Simulation summary

PoCl (No. 12) by HLE17 → calculated direct gap Eg,dir 0.808 eV
Mg₂SrH₆ (No. 123) by vdW-DF-C09 → frequency of the lowest Γ-point optical mode (negative values denote imaginary frequencies) 163.4 cm-1
HgMgNa₂F₆ (No. 146) by r²SCAN → CBM effective mass 0.67 m0
MgHf2N (C2/m) by HISS → average DOS within approximately ±0.4 eV of the Fermi level 0.343 states/eV per atom
VTl₃Se₄ (No. 217), biaxially strained by +3% in the (111) plane by r²SCAN (remark: without LO-TO splitting) → highest Γ-point phonon frequency 374 cm-1; vs observed: unstrained VTl3Se4 (I-43m): highest zone-centre phonon = 366 cm⁻¹ (at 300 K, by Raman spectroscopy)
Ag3TiF7 (R3m) by PBEsol → εs 11
In₂ScYN₄ (No. 166) by SCAN+rVV10 → atomic volume 13 Å³/atom
AlAsSe₃ (No. 12) by rVV10 (remark: doubtful) → hole effective mass (harmonic mean over directions) 0.612 m0